Simulation summary

crystal; space group; system; functional; remark; result; experimental value
In4NAs3; R3m; +2.4% biaxial strain in the (10-10) plane; PBE; -; electronic density of states near the Fermi level (within about 0.2 eV) 0.111 states/eV per atom; -
Nb1 O6 Sb1 Sn2; Pmm2; on the lattice of Pb2SbNbO6; PBEsol; -; electronic density of states near the Fermi level (within about 0.2 eV) 0.229 states/eV per atom; -
rutile chromium dioxide; P4_2/mnm; -; LDA; not the ground state; "electronic density of states near the Fermi level (within about 0.2 eV) 0.734 states/eV per atom; maximum spin magnetic moment on a single atom 1.399 μ_B"; -
Al4 Ni1; C2/m; -; PBE; -; electronic density of states near the Fermi level (within about 0.2 eV) 0.376 states/eV per atom; -
VNbS4; Cmmm; at 4 GPa; rSCAN; -; electronic density of states near the Fermi level (within about 0.2 eV) 0.602 states/eV per atom; -
LiSc; P4/mmm; -; LDA; -; electronic density of states near the Fermi level (within about 0.2 eV) 1.323 states/eV per atom; -
Sr2BiNbO6; P4/mmm; at 10 GPa; AM05; -; electronic density of states near the Fermi level (within about 0.2 eV) 0.133 states/eV per atom; -
H1 Li2; P-3m1; -; PBE; -; "electronic density of states near the Fermi level (within about 0.2 eV) 0.183 states/eV per atom; ⟨vF⟩ 6.629 10⁵ m/s"; -
Ni2Cu3Al3; P4mm; at 5 GPa; PBEsol; -; electronic density of states near the Fermi level (within about 0.2 eV) 0.386 states/eV per atom; -
FeSi (iron monosilicide); F-43m; -; r²SCAN; -; "electronic density of states near the Fermi level (within about 0.2 eV) 0.902 states/eV per atom; ⟨vF⟩ 5.072 10⁵ m/s; spin polarization near EF -41.86 %; maximum spin magnetic moment on a single atom 2.536 μ_B"; -
Sr2CuO2Br2; I4/mmm; -; PBE+D4; -; electronic density of states near the Fermi level (within about 0.2 eV) 0.134 states/eV per atom; -
Al1 Ta1; P4/mmm; on the lattice of VAl; r²SCAN; -; electronic density of states near the Fermi level (within about 0.2 eV) 0.309 states/eV per atom; -
ZrTiPd2Si4; Pm; +2% biaxial strain in the (100) plane; LDA (VWN); -; electronic density of states near the Fermi level (within about 0.2 eV) 0.317 states/eV per atom; -
WVSe4; -; sheet, on the lattice of WMoSe4; vdW-DF-C09; -; "electronic density of states near the Fermi level (within about 0.2 eV) 0.498 states/eV per atom; spin polarization near EF -16.29 %; maximum spin magnetic moment on a single atom 0.661 μ_B"; -
hcp titanium; -; -2.4% biaxial strain in the (10-10) plane; PBE; -; "electronic density of states near the Fermi level (within about 0.2 eV) 1.091 states/eV per atom; ⟨vF⟩ 2.605 10⁵ m/s"; -
C1 Hf2 N3 V2; C2/m; -; r²SCAN; -; electronic density of states near the Fermi level (within about 0.2 eV) 0.493 states/eV per atom; -
Ge2 Nb1 Si2 Ti3; Pmmm; at 2.5 GPa; LDA; -; electronic density of states near the Fermi level (within about 0.2 eV) 0.606 states/eV per atom; -
Re1 S2 Se2 W1; P3m1; -; r2SCAN+rVV10; -; electronic density of states near the Fermi level (within about 0.2 eV) 0.485 states/eV per atom; -
TiSi; Cmmm; -3.6% uniaxial strain along [001]; WC; -; "electronic density of states near the Fermi level (within about 0.2 eV) 0.600 states/eV per atom; ⟨vF⟩ 4.438 10⁵ m/s"; -
N5 Nb2 Ta2 Ti1; R-3m; -; vdW-DF-cx; -; electronic density of states near the Fermi level (within about 0.2 eV) 0.456 states/eV per atom; -
fcc ruthenium metal; -; -; r²SCAN; -; "electronic density of states near the Fermi level (within about 0.2 eV) 1.038 states/eV per atom; ⟨vF⟩ 7.080 10⁵ m/s; Hill-averaged shear modulus GH 200.4 GPa; E_VRH 501.1 GPa; stiffness matrix element C11 509.8 GPa; stiffness matrix element C12 247.1 GPa"; "Ru (P63/mmc): Young's modulus = 431.49 GPa (polycrystal, 298 K); Ru (hcp, P63/mmc): shear modulus = 173 GPa"
Al1 C2 V1; P3m1; +2% biaxial strain in the (0001) plane, other dimensions held; PBEsol; -; "electronic density of states near the Fermi level (within about 0.2 eV) 0.287 states/eV per atom; average of the two in-plane principal stresses (tension taken as positive) 9.437 GPa"; -
Al1 Co1 Ta1; Cmmm; -; r²SCAN; -; electronic density of states near the Fermi level (within about 0.2 eV) 0.711 states/eV per atom; -
Fe1 Ir1 Ni2; Pmm2; at 6 GPa; PW91; -; "electronic density of states near the Fermi level (within about 0.2 eV) 1.277 states/eV per atom; spin polarization near EF -7.72 %; maximum spin magnetic moment on a single atom 2.704 μ_B"; -
Ge6 Pb1 Si1; Amm2; -1.6% uniaxial strain along [010]; PBE; doubtful: the k-mesh, or the interpolation on it, may be too coarse; electronic density of states near the Fermi level (within about 0.2 eV) 0.077 states/eV per atom; -
Ag3 Ta1; Pm-3m; on the lattice of TaIr3; LDA; -; "electronic density of states near the Fermi level (within about 0.2 eV) 1.574 states/eV per atom; ⟨vF⟩ 2.199 10⁵ m/s"; -
Li3Ag; Fm-3m; -; PBE+D3; -; "electronic density of states near the Fermi level (within about 0.2 eV) 0.355 states/eV per atom; ⟨vF⟩ 7.815 10⁵ m/s"; -
ordered Sn0.5Ge0.5; Imm2; -; PBEsol; -; electronic density of states near the Fermi level (within about 0.2 eV) 0.109 states/eV per atom; -
AlP; Fm-3m; on the lattice of AlAs; optB88-vdW; -; "electronic density of states near the Fermi level (within about 0.2 eV) 0.445 states/eV per atom; ⟨vF⟩ 5.918 10⁵ m/s"; -
Ba (barium metal); Im-3m; -; optB88-vdW; -; "electronic density of states near the Fermi level (within about 0.2 eV) 1.078 states/eV per atom; ⟨vF⟩ 3.592 10⁵ m/s; stiffness matrix element C11 8.52 GPa; stiffness matrix element C12 8.63 GPa; stiffness matrix element C44 10.10 GPa"; C11 = 12.6 GPa (single crystal), C12 = 8 GPa (single crystal), C44 = 9.5 GPa (300 K, inelastic neutron scattering)
Mn1 Mo1 N2; P-6m2; -; PW91; not the ground state; "electronic density of states near the Fermi level (within about 0.2 eV) 0.570 states/eV per atom; ⟨vF⟩ 1.632 10⁵ m/s; spin polarization near EF 47.44 %; maximum spin magnetic moment on a single atom 2.844 μ_B"; -
PtAl2; I4/mmm; -1% biaxial strain in the (001) plane; PBEsol; -; "electronic density of states near the Fermi level (within about 0.2 eV) 0.236 states/eV per atom; ⟨vF⟩ 9.635 10⁵ m/s"; -